## CdI2-type NiO$_2$, +3.38% shear deformation between [11$\bar{2}$0] and [1$\bar{1}$00]
HSE06+D3 results
remark: doubtful
electron band mass: 0.85 m0

## C$_{12}$H$_{16}$HgN$_2$S$_8$ (C2/m, No. 12)
LDA results
electron band mass: 1.47 m0

## Hf$_2$VS$_2$Se$_4$ (P3m1, No. 156), cell parameters taken from Hf$_2$TaS$_2$Se$_4$
MS1 results
net spin moment: 0.12 Bohr magnetons per atom

## Cr$_3$Fe (Cmcm, No. 63), (001) biaxial strain, ε = -0.8%
r²SCAN results
near-E$_F$ spin polarization: 37.25 %
largest atomic spin magnetic moment: 2.174 Bohr magnetons
E$_{strain}$: 115.1 meV per atom
avg. in-plane stress (+ = tension): -3.217 GPa

## TiHfTaSe$_6$ (P3m1, No. 156)
LDA results
DOS within ~0.2 eV of E$_F$: 0.397 states/eV per atom

## Cs$_3$AlF$_6$ (Fm$\bar{3}$m, No. 225)
WC results
average volume per atom: 19.5 Å³/atom
lab value: volume 20.26 Å³/atom (diffraction)

## Nb$_3$In (P6$_3$/mmc, No. 194)
PBEsol+DMFT results
largest lasting magnetic moment of any d shell in the paramagnetic regime: 0.183 Bohr magnetons
largest instantaneous d-electron local moment: 1.745 Bohr magnetons
ratio of the quasiparticle effective mass to the band mass: 1.141

## MgAl2TiO6 (P-3m1)
PBEsol results
average volume per atom: 11.0 Å³/atom

## Mn3Fe2Pd (P3m1)
AM05 results
remark: not the ground state
DOS within ~0.2 eV of E$_F$: 1.298 states/eV per atom
near-E$_F$ spin polarization: -34.02 %
largest atomic spin magnetic moment: 3.529 Bohr magnetons

## Li2HgSiSe4 (Ama2)
PBEsol+D3(BJ) results
electron band mass: 0.13 m0

## Y6AsP4Bi (C2/m), +1.6% uniaxial strain along [001]
SCAN results
DOS within ~0.4 eV of E$_F$: 0.115 states/eV per atom

## LiZrPdTl (P$\bar{4}$3m, No. 215)
MACE-MPA-0 (machine-learned potential) results
remark: without LO-TO splitting
highest optical phonon frequency at Γ: 411 cm-1

## TiAu$_4$ (I4/m, No. 87), (001) biaxial strain, ε = -1%
EAM (force field) results
average volume per atom: 17.4 Å³/atom

## Y$_2$C$_3$N$_6$ (R$\bar{3}$c, No. 167), (0001) biaxial strain, ε = +3.6%
DD-r²SCANH results
calculated minimum direct band gap: 6.393 eV

## V$_6$OsCo (Pm$\bar{3}$, No. 200)
r²SCAN results
DOS within ~0.2 eV of E$_F$: 0.755 states/eV per atom

## MgNbRuAl (F-43m)
PBEsol results
bulk modulus: 165 GPa